{"formula": "PuRu2", "sg": "P63/mmc, hexagonal", "xc": "r2SCAN meta-GGA", "remark": "doubtful", "volume [Å³/atom]": 17.7, "observed": "PuRu2 (Fd-3m): volume = 17.38 Å³/atom (diffraction)"}
{"formula": "cubic Laves phase TiCr2", "case": "at 4 gigapascals", "xc": "PET-OMAD-S (machine-learned potential)", "volume [Å³/atom]": 12.7, "observed": "TiCr2 (P63/mmc) at ambient pressure: volume = 14.05 Å³/atom (diffraction)"}
{"formula": "YSc4GaN6", "sg": "P2/m, monoclinic", "case": "+4.5% [100] uniaxial strain", "xc": "GGA-PBEsol", "volume [Å³/atom]": 11.8}
{"formula": "MoOCl4", "sg": "I4, tetragonal", "xc": "rev-vdW-DF2", "volume [Å³/atom]": 22.9}
{"formula": "rock-salt LaN", "sg": "Fm-3m, cubic", "case": "at 9 gigapascals", "xc": "DFT-LDA", "volume [Å³/atom]": 16.7, "observed": "LaN (Fm-3m) at ambient pressure: volume = 18.62 Å³/atom (diffraction)"}
{"formula": "Ta3Nb2Fe", "sg": "Cmmm, orthorhombic", "case": "FM spin arrangement", "xc": "r2SCAN meta-GGA", "volume [Å³/atom]": 16.9}
{"formula": "Ga5PAs2Sb2", "sg": "I-4m2, tetragonal", "xc": "rSCAN", "volume [Å³/atom]": 24.6}
{"formula": "Au4Ga3Bi3", "sg": "P3m1", "case": "+0.5% biaxial strain in the (0001) plane", "xc": "MACE-MPA-0 (machine-learned potential)", "volume [Å³/atom]": 24.2}